DFT-PBE run on N3TiVW(010) slab in Amm2, film thickness 7.1 Å finished: DOS within ~0.2 eV of EF = 0.534 states/eV per atom
PBE+D3(BJ) run on Hf2Nb2S10Zr in P1 finished: DOS within ~0.4 eV of EF = 0.298 states/eV per atom
PET-MAD-S 1.6 (machine-learned potential) run on CuGaSSe in P3m1 finished: incompressibility = 69 GPa
DFT-PBEsol run on Nb3V(100) slab in Pmma, film thickness 9.6 Å finished: surface formation energy = 2.54 J m⁻²
PBE0@PBE run on alpha-SeSn in Pnma, free-standing 2D crystal, 2L finished: EA = 2.98 eV [experiment: SeSn (orthorhombic (GeS-type, Pnma)): electron affinity = 4.03 eV ((100) face, photoemission plus optical absorption)]
DFT (LDA) run on CuNi2(11-20) slab in P-3m1, film thickness 5.0 Å (remark: doubtful: it includes the strain energy of another functional's geometry) finished: surface formation energy = 3.12 J m⁻²
DFT-PBEsol run on vacancy-ordered double perovskite Rb2SnCl6 in Fm-3m, (111) surface, 5.8 Å film finished: surface formation energy = 0.06 J m⁻²
DFT-PBE run on Al3NbPt2(110) slab in Pmc2_1, film thickness 7.4 Å finished: mean nearest-neighbour distance = 2.499 Å, film thickness (nucleus to nucleus) = 5.479 Å, separation of the closest pair of atoms = 2.399 Å
DFT (LDA) run on Al9Ga3N2O16 in P1, middle impurity pair (remark: doubtful: it includes the strain energy of another functional's geometry) finished: energy of the pair relative to the two isolated defects = 0.207 eV
DFT-PBE run on hexagonal close-packed Ni(0001) slab, film thickness 12.3 Å finished: mean nearest-neighbour distance = 2.474 Å, film thickness (nucleus to nucleus) = 10.15 Å, separation of the closest pair of atoms = 2.470 Å
DFT-PBE run on IrO2(100) slab in P4_2/mnm, film thickness 9.1 Å finished: DOS within ~0.2 eV of EF = 0.767 states/eV per atom
PET-OMAD-S (machine-learned potential) run on C5Nb4 in I4/m finished: elastic stiffness coefficient c44 = 138.8 GPa, frequency of the highest optical mode at Γ in the computed cell = 681.3 1/cm
DFT-PBE run on MoNb, (100) thin film, thickness ~8 Å, W replacing the outermost Mo atoms (remark: doubtful) finished: DOS within ~0.2 eV of EF = 1.124 states/eV per atom
DFT-PBE run on Ge5Si3 in P-43m, neutral antisite Si on the Ge sublattice (next to 4 Ge), 32-atom simulation cell, Ge-rich chemical potentials finished: energy of formation = -0.02 eV
DFT-PBE run on Mg3O4Zn in Cmmm, Sb dopant on a Mg site (site 1 of 2), -1% (001) biaxial strain ({110} of the parent cubic lattice), 16.7% Sb-doped (remark: doubtful) finished: net spin magnetisation per cell = 0.150 μ_B, maximum local spin moment = 0.029 μ_B
DFT-PBE run on B4 OZn(10-10) slab, film thickness 11.4 Å finished: computed bandgap = 0.92 eV [experiment: bulk OZn (wurtzite, P63mc): band gap = 3.2 eV]
DFT-r2SCAN run on InScAlN3 in P3m1, O substituting for N (next to 3 In and 3 Sc), 16.7% O finished: lattice constant a = 3.115 Å, unit-cell parameter c = 8.029 Å, ⟨dNN⟩ (dopant site, 6-fold coordination) = 2.494 Å, change in cell volume per atom = 4.098 %
DFT-r2SCAN run on BeSSe2Zn2(11-20) slab in P3m1, film thickness 9.5 Å finished: valence band maximum below the vacuum level = 6.03 eV
DFT-PBEsol run on TaWCN in Pmm2, P substituting for C, 1 in 8 finished: lattice constant a = 2.869 Å, cell length b = 2.945 Å, unit-cell parameter c = 5.099 Å, ⟨dNN⟩ (dopant site, 6-fold coordination) = 2.322 Å, change in cell volume per atom = 2.524 %
DFT-r2SCAN run on clinopyroxene GeMgO3(001) slab, film thickness 10.3 Å (remark: doubtful: it includes the strain energy of another functional's geometry) finished: surface formation energy = 1.43 J m⁻²
HSEsol run on NaCl-type INa(110) slab, film thickness 4.5 Å finished: computed direct band gap = 4.437 eV [experiment: bulk INa (Fm-3m): band gap = 5.9 eV (300 K, Tl-activated scintillator)]
SevenNet-0 (machine-learned potential) run on AlF10Fe2Ga in C2/m finished: arithmetic mean of the Voigt and Reuss shear moduli = 36.28 GPa, E_VRH = 95.87 GPa, frequency of the highest optical mode at Γ in the computed cell = 616.0 1/cm, mixing enthalpy with respect to Immm FeAlF5 and Immm FeGaF5 = 0.940 meV atom⁻¹, Poisson's ratio from the Hill-averaged bulk and shear moduli = 0.321, polycrystalline longitudinal elastic wave velocity vl = 6.113 km/s
PBE0 run on AlAs3Ga3InP2 in Cm finished: computed bandgap = 2.48 eV
DFT-PBEsol run on BiSb3SeTe5, free-standing 2D crystal finished: mixing energy relative to isostructural BiSb3Te6 and BiSb3Se6 sheets = 9.688 meV atom⁻¹
MACE-MPA-0 (machine-learned potential) run on GaNb2Rh(110) slab in Pmmm, film thickness 6.9 Å finished: surface formation energy = 1.76 J m⁻²
SevenNet-0 (machine-learned potential) run on Mo3Ni in Pm-3m finished: formation energy per atom = 0.03 eV/atom
DFT (LDA) run on TaNbCP in P-6m2 (remark: doubtful: it includes the strain energy of another functional's geometry) finished: mixing enthalpy with respect to P-6m2 TaNbC2 and P-6m2 TaNbP2 = 356.4 meV atom⁻¹
SevenNet-0 (machine-learned potential) run on BaF2I2Sr in P2_1/m finished: arithmetic mean of the Voigt and Reuss shear moduli = 6.30 GPa, E_VRH = 16.79 GPa
DFT-r2SCAN run on SiSn(0001) slab in P-6m2, 7.0-Å-thick slab passivated with hydrogen finished: slab thickness between the outermost non-H nuclei = 4.090 Å, closest contact distance among atoms other than hydrogen = 2.367 Å
DFT (LDA) run on Pb4S2SeTe in P-1, neutral Te vacancy defect, 32 atoms per supercell, pure elements as reference (remark: doubtful) finished: energy of formation = 1.85 eV
HSEsol run on BiGa, (110) thin film, thickness ~9 Å, Sb replacing the outermost Bi atoms finished: computed bandgap = 0.69 eV
DFT-PBEsol run on HfO4Ti(110) slab in I4_1/amd, film thickness 4.8 Å finished: valence band maximum below the vacuum level = 7.59 eV